Calculations on AuCsSe (space group Cmcm, no. 63) (+2.25% biaxial strain in the (001) plane) with PBEsol yield a cell parameter a of 7.300 angstrom, a unit cell dimension b of 8.807 angstrom, a cell parameter along the c axis of 6.791 angstrom, a mass density of 6.220 g/cm³, an average distance from each atom to its closest neighbor of 2.821 angstrom and a smallest first-neighbour distance of selenium of 2.423 angstrom. Measurements on AuCsSe (Cmcm) find a = 7.165, b = 8.625, c = 6.862 Å (diffraction, on the paper's own axes).
With PBEsol, we obtain for HgS (mercury sulfide) (space group P6_3mc, no. 186) (+1% uniaxial strain along [11-20]) a cell parameter a of 4.155 angstrom, a cell parameter along the c axis of 33.89 angstrom, a mass density of 7.565 g/cm³, an average distance from each atom to its closest neighbor of 2.549 angstrom, a smallest first-neighbour distance of mercury of 2.548 angstrom and a longest Hg bond length in the first coordination shell of 2.555 angstrom. Measurements on unstrained HgS (trigonal, red, P3121) find a density of 8.1 g/cm³ (293 K).
Calculations on GaIn2N3 (space group Cm, no. 8) (+1.2% uniaxial strain along [001]) with PBE yield a cell parameter a of 12.71 angstrom, a unit cell dimension b of 3.437 angstrom, a cell parameter along the c axis of 8.304 angstrom, a mass density of 6.472 g/cm³, an average distance from each atom to its closest neighbor of 2.060 angstrom and a smallest first-neighbour distance of gallium of 1.970 angstrom.
Calculations on GeSi5 (space group Imm2) (at 2 GPa) with PBEsol yield a cell parameter a of 3.843 angstrom, a unit cell dimension b of 11.52 angstrom, a cell parameter along the c axis of 5.427 angstrom, a mass density of 2.946 g/cm³, an average distance from each atom to its closest neighbor of 2.342 angstrom and a smallest first-neighbour distance of germanium of 2.372 angstrom.
With PBEsol, we obtain for CdSiAs2 (space group R3m) a cell parameter a of 4.095 angstrom, a cell parameter along the c axis of 20.22 angstrom, a mass density of 4.925 g/cm³, an average distance from each atom to its closest neighbor of 2.409 angstrom, a smallest first-neighbour distance of arsenic of 2.288 angstrom and a longest As bond length in the first coordination shell of 2.648 angstrom. In experiments on CdSiAs2 (chalcopyrite, I-42d), the density is 5.12 g/cm³ (X-ray density, X-ray diffraction).
With PBEsol, we obtain for SnGe (space group P63mc) (at 1 GPa) a cell parameter a of 4.280 angstrom, a cell parameter along the c axis of 7.043 angstrom, a mass density of 5.687 g/cm³, an average distance from each atom to its closest neighbor of 2.625 angstrom, a smallest first-neighbour distance of tin of 2.625 angstrom and a longest Sn bond length in the first coordination shell of 2.637 angstrom.
Calculations on PtSSe3V (space group P3m1, no. 156) with PBE+D3(BJ) yield a cell parameter a of 3.583 angstrom, a cell parameter along the c axis of 10.47 angstrom, a mass density of 7.349 g/cm³ and an average distance from each atom to its closest neighbor of 2.472 angstrom.
Calculations on C2N2NbW3 (space group Pmm2, no. 25) (+2% biaxial strain in the (001) plane) with r2SCAN yield a cell parameter a of 2.986 angstrom, a unit cell dimension b of 5.800 angstrom, a cell parameter along the c axis of 5.003 angstrom, a mass density of 13.35 g/cm³, an average distance from each atom to its closest neighbor of 2.197 angstrom and a smallest first-neighbour distance of carbon of 2.158 angstrom.
Calculations on Al2AsGa4P5 (space group Cm, no. 8) with PBEsol yield a cell parameter a of 14.39 angstrom, a unit cell dimension b of 3.868 angstrom, a cell parameter along the c axis of 9.241 angstrom, a mass density of 3.778 g/cm³, an average distance from each atom to its closest neighbor of 2.363 angstrom and an angle β between the conventional lattice vectors a and c of 105.9 deg.
With PBE, we obtain for Ge3Si3Sn4 (space group Imm2, no. 44) a cell parameter a of 4.243 angstrom, a unit cell dimension b of 4.269 angstrom, a cell parameter along the c axis of 30.32 angstrom, a mass density of 4.698 g/cm³ and an average distance from each atom to its closest neighbor of 2.567 angstrom.
Calculations on Al2CoPt (space group P4/mmm, no. 123) with PBE yield a cell parameter a of 2.993 angstrom, a cell parameter along the c axis of 5.909 angstrom, a mass density of 9.659 g/cm³ and an average distance from each atom to its closest neighbor of 2.546 angstrom.
With PBE, we obtain for ErFe4Ge2 (space group Pnnm, no. 58) a cell parameter a of 6.603 angstrom, a unit cell dimension b of 7.619 angstrom and a cell parameter along the c axis of 4.081 angstrom.
With PBEsol, we obtain for Cd3SeTe2 (space group I-4m2, no. 119) a cell parameter a of 4.507 angstrom, a cell parameter along the c axis of 18.98 angstrom, a mass density of 5.782 g/cm³, an average distance from each atom to its closest neighbor of 2.734 angstrom, a smallest first-neighbour distance of tellurium of 2.796 angstrom and a longest Te bond length in the first coordination shell of 2.798 angstrom.
Calculations on Hf3N6Nb2Ti (space group P-3m1, no. 164) (-0.75% biaxial strain in the (0001) plane) with r2SCAN yield a cell parameter a of 3.120 angstrom, a cell parameter along the c axis of 15.48 angstrom, a mass density of 10.86 g/cm³, an average distance from each atom to its closest neighbor of 2.201 angstrom, a smallest first-neighbour distance of nitrogen of 2.185 angstrom and a longest N bond length in the first coordination shell of 2.259 angstrom.
With PBE, we obtain for GeO8SiSn2 (space group C2, no. 5) a cell parameter a of 7.413 angstrom, a unit cell dimension b of 7.382 angstrom, a cell parameter along the c axis of 7.713 angstrom, a mass density of 3.668 g/cm³, an average distance from each atom to its closest neighbor of 1.748 angstrom and an angle β between the conventional lattice vectors a and c of 90.24 deg.
Calculations on Ba4O12Os2V (space group R-3m, no. 166) with PBE+U yield a cell parameter a of 5.723 angstrom and a cell parameter along the c axis of 28.02 angstrom.
Calculations on 10H-SiC (space group P3m1) (+1% uniaxial strain along [0001]) with PBEsol yield a cell parameter a of 3.075 angstrom, a cell parameter along the c axis of 25.43 angstrom, a mass density of 3.197 g/cm³, an average distance from each atom to its closest neighbor of 1.887 angstrom, a smallest first-neighbour distance of silicon of 1.886 angstrom and a longest Si bond length in the first coordination shell of 1.907 angstrom. When unstrained SiC (10H, P3m1) is measured, a = 3.08, c = 25.18 Å. When unstrained SiC (phase not stated) is measured, the density is 3.22 g/cm³ (true density).
With PBE+D3(BJ), we obtain for LaTe6Y (space group Amm2, no. 38) (-0.5% biaxial strain in the (001) plane) a cell parameter a of 4.308 angstrom, a unit cell dimension b of 4.306 angstrom, a cell parameter along the c axis of 25.75 angstrom, a mass density of 6.909 g/cm³, an average distance from each atom to its closest neighbor of 3.117 angstrom and a smallest first-neighbour distance of tellurium of 3.045 angstrom.
With r2SCAN, we obtain for IrRe3 (space group I4/mmm, no. 139) (+1% biaxial strain in the (001) plane) a cell parameter a of 3.914 angstrom, a cell parameter along the c axis of 7.684 angstrom, a mass density of 21.18 g/cm³, an average distance from each atom to its closest neighbor of 2.742 angstrom, a smallest first-neighbour distance of iridium of 2.742 angstrom and a longest Ir bond length in the first coordination shell of 2.767 angstrom.
With LDA, we obtain for Al5InSb6 (space group P31m, no. 157) (-1% biaxial strain in the (0001) plane) a cell parameter a of 7.470 angstrom, a cell parameter along the c axis of 7.215 angstrom, a mass density of 4.668 g/cm³, an average distance from each atom to its closest neighbor of 2.646 angstrom, a smallest first-neighbour distance of antimony of 2.622 angstrom and a longest Sb bond length in the first coordination shell of 2.790 angstrom.
With r2SCAN, we obtain for Pt3Al (space group Pm-3m) a cell parameter a of 3.891 angstrom, a mass density of 17.26 g/cm³, an average distance from each atom to its closest neighbor of 2.751 angstrom, a smallest first-neighbour distance of aluminum of 2.751 angstrom and a longest Al bond length in the first coordination shell of 2.751 angstrom. Measurements on Pt3Al (Pm-3m) find a = 3.877 Å (L1_2). Measurements on Pt3Al (phase not stated) find a density of 17.453 g/cm³ (X-ray).
With PBEsol, we obtain for Lu2Si2O7 (space group C2/m) (-1.2% uniaxial strain along [100]) a cell parameter a of 6.664 angstrom, a unit cell dimension b of 8.871 angstrom, a cell parameter along the c axis of 4.765 angstrom, a mass density of 6.248 g/cm³, an average distance from each atom to its closest neighbor of 1.737 angstrom and a smallest first-neighbour distance of oxygen of 1.629 angstrom. As measured, Lu2Si2O7 (C2/m) has a = 6.762, b = 8.835, c = 4.711 Å (293 K, X-ray diffraction, on the paper's own axes). As measured, unstrained Lu2Si2O7 (thortveitite type, monoclinic, C2/m) has a density of 6.23 g/cm³.
With PBEsol, we obtain for Li2O6TaV (space group R3, no. 146) a cell parameter a of 5.047 angstrom, a cell parameter along the c axis of 13.49 angstrom, a mass density of 5.719 g/cm³ and an average distance from each atom to its closest neighbor of 1.858 angstrom.
Calculations on GeSi (space group Pmm2, no. 25) with PBE yield a cell parameter a of 3.975 angstrom, a unit cell dimension b of 7.940 angstrom, a cell parameter along the c axis of 5.599 angstrom, a mass density of 3.785 g/cm³, an average distance from each atom to its closest neighbor of 2.405 angstrom and a shortest interatomic distance involving Si of 2.375 angstrom.